| crystal | symmetry | case | method | result | experimental value |
|---|---|---|---|---|---|
| InScY2 | Cmcm | - | r²SCAN | bulk modulus 55 GPa | - |
| Al8Si | I4/mmm | - | r²SCAN | elongation of the equilibrium shape 1; flatness of the equilibrium shape 1.02; share of the equilibrium shape on its main form of face 49 %; mean surface energy of the equilibrium shape 0.95 J/m²; formation energy of a 5 nm particle 0.180 eV per atom; sphericity of the equilibrium shape 0.95 | - |
| Ba4As2Se | I-42d | no spin | r²SCAN | calculated least direct gap 1.53 eV | - |
| Mn5La5O16(011) surface | P1 | - | r²SCAN | surface energy 1.28 J/m2 | - |
| BaSbF5 | Pbcm | - | r²SCAN+rVV10 | density 4.95 g/cm³; energy above competing phases -67 meV/atom; cohesive energy 4.66 eV/atom | - |
| hexagonal Laves phase Al2Zr | - | - | r²SCAN | formation energy -0.61 eV/atom | formation enthalpy = -162 kJ/mol (Knudsen effusion) |
| BaBAsO5(10-10) surface | P3_121 | - | r²SCAN+rVV10 | ionization potential 7.01 eV | - |
| Zr3Al3N | Fd-3m | neutral N vacancy, N-rich | r²SCAN | formation energy 3.94 eV | - |
| wurtzite-derived Mg2SbN3 | Cmc21 | - | derived from HSE06, and from the study of doping limits (r²SCAN+rVV10, against HSE06's band edges) | span between the two doping limits 2.50 eV | - |
| Ce5CO4 | I4/m | - | r²SCAN | bulk modulus 101 GPa | - |
| Ta8Nb3W2 | P-1 | (011) surface | r²SCAN | surface energy 2.77 J/m2 | - |
| Y3MoP4O16 | P1 | - | HSE06 | calculated band gap 4.04 eV | - |
| GeAs4Te7 | P-3m1 | (0001) surface | r²SCAN+rVV10 | surface energy 0.18 J/m2 | - |
| Li7Nb12O24 | P-1 | - | r²SCAN | density 5.49 g/cm³; energy above competing phases 75 meV/atom; cohesive energy 6.23 eV/atom; states at Fermi level 0.14 per eV per atom | - |
| Ti6CdN4 | Cmcm | - | r²SCAN+rVV10 | volume 11.7 Å³/atom | - |
| Al5Ni2Hf(116) surface | I4/mmm | non-spin-polarized | r²SCAN | surface energy 1.84 J/m2 | - |